{"compound": "AlSe", "space_group": "#160", "method": "DFT-LDA", "theoretical bandgap energy [eV]": 0.97}
{"compound": "TiMo2Si2C5", "space_group": "#160", "system": "(0001)-plane biaxial strain: -2%", "method": "HSE", "theoretical bandgap energy [eV]": 0.00}
{"compound": "ordered KTa0.5Nb0.5O3", "space_group": "#44", "system": "(010) in-plane biaxial strain of +2%, no out-of-plane cell relaxation", "experiment": "unstrained KTa0.5Nb0.5O3 (alloy): band gap 3.6 eV", "method": "rev-vdW-DF2", "theoretical bandgap energy [eV]": 2.38}
{"compound": "ordered AuSeBr0.75Cl0.25", "space_group": "#1", "method": "HSE", "theoretical bandgap energy [eV]": 1.18}
{"compound": "AlB3P4", "space_group": "#160", "method": "r²SCAN", "theoretical bandgap energy [eV]": 0.15}
{"compound": "TiMo2SiC4", "space_group": "P3m1", "method": "HSE", "theoretical bandgap energy [eV]": 0.00}
{"compound": "LiCdBO3", "space_group": "#2", "method": "WC", "theoretical bandgap energy [eV]": 2.47}
{"compound": "BaCd2", "space_group": "#227", "method": "PBEsol+D3(BJ)", "theoretical bandgap energy [eV]": 0.00}
{"compound": "BaAu2Cu3", "space_group": "#191", "method": "WC", "theoretical bandgap energy [eV]": 0.00}
{"compound": "CoNi2Al", "space_group": "#166", "method": "PBEsol+SOC", "theoretical bandgap energy [eV]": 0.00}
{"compound": "Mn2As", "space_group": "#129", "method": "AM05", "theoretical bandgap energy [eV]": 0.00}
{"compound": "B4AlN2As3", "space_group": "#160", "method": "SCAN+rVV10", "theoretical bandgap energy [eV]": 0.00}
{"compound": "TiNbAu", "space_group": "#129", "system": "at p = 8 GPa", "method": "GGA-PBEsol", "theoretical bandgap energy [eV]": 0.00}
{"compound": "Pb5Si3", "space_group": "#6", "method": "GGA-PBEsol", "theoretical bandgap energy [eV]": 0.00}
{"compound": "BiSbS3", "space_group": "#31", "method": "r²SCAN+rVV10", "theoretical bandgap energy [eV]": 1.37}
{"compound": "RbRhTe2", "space_group": "#166", "method": "HSE", "theoretical bandgap energy [eV]": 1.05}
{"compound": "CdIn2SiO6", "space_group": "#146", "method": "HSE", "theoretical bandgap energy [eV]": 3.03}
{"compound": "ordered Cd0.75Zn0.25Te", "space_group": "#160", "method": "HSE", "theoretical bandgap energy [eV]": 1.54}
{"compound": "Sc2InGaN4", "space_group": "R3m", "method": "HSE", "theoretical bandgap energy [eV]": 2.14}
{"compound": "Cu2CdSnTe3S", "space_group": "Cm", "method": "HSE", "theoretical bandgap energy [eV]": 0.70}
{"compound": "SrSnP", "space_group": "#129", "experiment": "band gap 0 eV (a metal, no gap)", "method": "HSE", "theoretical bandgap energy [eV]": 0.00}
{"compound": "Hf3TaCN3", "space_group": "#156", "method": "r²SCAN", "theoretical bandgap energy [eV]": 0.00}
{"compound": "Ti2Ni", "space_group": "I4/mmm", "method": "MS2", "theoretical bandgap energy [eV]": 0.00}
{"compound": "ordered Mg0.5Zn0.5SiSb1.5P0.5", "space_group": "#1", "system": "+1.6% [001] uniaxial strain", "method": "PBEsol+D3(BJ)", "theoretical bandgap energy [eV]": 0.58}
{"compound": "Ti2Pt2GeSi", "space_group": "R3m", "system": "-2.25% uniaxial strain along [0001], other dimensions held", "method": "HSE", "theoretical bandgap energy [eV]": 1.60}
{"compound": "ordered Sr0.5Ca0.5RuGe", "space_group": "#99", "method": "HSEsol", "theoretical bandgap energy [eV]": 0.00}
{"compound": "Zn2SiO4", "space_group": "I-42m", "system": "+1% uniaxial strain along [001], other dimensions held", "experiment": "unstrained Zn2SiO4 (willemite, R-3): band gap 5.4 eV", "method": "LAK", "theoretical bandgap energy [eV]": 3.37}
{"compound": "MnPd2Ga", "space_group": "Fm-3m", "method": "GGA-PBEsol", "theoretical bandgap energy [eV]": 0.00}
{"compound": "MgCdHgSe3", "space_group": "#115", "method": "HSE", "theoretical bandgap energy [eV]": 1.40}
{"compound": "La4Cu3Ge", "space_group": "#25", "system": "(001) in-plane biaxial strain of +2.4%, no out-of-plane cell relaxation", "method": "r²SCAN", "theoretical bandgap energy [eV]": 0.00}
{"compound": "ordered MgHf0.5Zr1.5In3", "space_group": "#107", "system": "at p = 3 GPa", "method": "GGA-PBEsol", "theoretical bandgap energy [eV]": 0.00}
{"compound": "1T-HfS2", "space_group": "P-3m1", "experiment": "band gap 1.96 eV", "method": "LC-ωPBE", "theoretical bandgap energy [eV]": 6.54}